Formula & Symmetry & System & measured & Theory & Volume [Å³ per atom] \\
\hline
PtZnSeTe & P4/mmm, No. 123 & - & - & optB88-vdW & 21.3 \\
rhodochrosite (MnCO3) & R-3c, no. 167 & -1% uniaxial strain along [11-20] & unstrained MnCO3 (R-3c): volume = 10.28 Å³/atom (diffraction) & DFT (PBEsol) & 10.0 \\